Computed values

α-Ga2O3 (R-3c) by DFT-PBEsol (remark: without LO-TO splitting) -> highest Γ-point phonon frequency 672 1/cm; vs experiment: Ga2O3 (corundum, R-3c): highest zone-centre phonon 686.7 cm⁻¹ (film, Raman scattering)
ordered Ga0.5Al0.5Sb (P3m1), -3% isotropic strain within the (11-20) plane by PET-OMat-S (machine-learned potential) (remark: without LO-TO splitting) -> highest Γ-point phonon frequency 322 1/cm
BaBrI (F-43m), on the lattice of BaClI by PET-MAD-S 1.6 (machine-learned potential) (remark: without LO-TO splitting) -> highest Γ-point phonon frequency 104 1/cm
SnPb3S4 (Cmmm), at 4 GPa by CHGNet 0.3.0 (machine-learned potential) (remark: without LO-TO splitting) -> highest Γ-point phonon frequency 217 1/cm
NaYF4 (R-3m) by DFT (LDA) (remark: without LO-TO splitting) -> highest Γ-point phonon frequency 469 1/cm
PbSO3 (P21/m) by DFT-PBEsol (remark: without LO-TO splitting) -> highest Γ-point phonon frequency 903 1/cm; vs experiment: highest zone-centre phonon 935 cm⁻¹ (Raman)
MgMnSSe (Pmm2) by PW91+U (remark: not the ground state; without LO-TO splitting) -> highest Γ-point phonon frequency 310 1/cm
Hf4Tl3 (P6/mmm) by PET-OMat-S (machine-learned potential) (remark: without LO-TO splitting) -> highest Γ-point phonon frequency 210 1/cm
ordered Cd0.5Hg0.5Te (P3m1), -2% isotropic strain within the (0001) plane by DFT (LDA) (remark: without LO-TO splitting) -> highest Γ-point phonon frequency 158 1/cm
KMgSb (P4/nmm) by PET-OMat-S (machine-learned potential) (remark: without LO-TO splitting) -> highest Γ-point phonon frequency 257 1/cm
SrGaSiH (P3m1) by DFT-r2SCAN (remark: without LO-TO splitting) -> highest Γ-point phonon frequency 1164 1/cm
Cs2CdSnCl6 (P4/mmm) by PET-OMAD-S (machine-learned potential) (remark: without LO-TO splitting) -> highest Γ-point phonon frequency 240 1/cm
gray As (R-3m), -2.4% uniaxial strain along [1-100] by PBE+D3(BJ) (remark: without LO-TO splitting) -> highest Γ-point phonon frequency 242 1/cm; vs experiment: unstrained As (R-3m): highest zone-centre phonon 257 cm⁻¹ (A1g mode, crystalline As, Raman spectroscopy)
HgS2 (Pa-3) by DFT-PBEsol (remark: without LO-TO splitting) -> highest Γ-point phonon frequency 470 1/cm
NbMo7 (C2/m) by MACE-MPA-0 (machine-learned potential) (remark: without LO-TO splitting) -> highest Γ-point phonon frequency 258 1/cm
α-GeTe (R3m), +1.5% axial strain along [11-20] at fixed cross-section by DFT (LDA) (remark: without LO-TO splitting) -> highest Γ-point phonon frequency 134 1/cm; vs experiment: unstrained GeTe (rhombohedral ferroelectric, R3m): highest zone-centre phonon 127 cm⁻¹ (Raman scattering)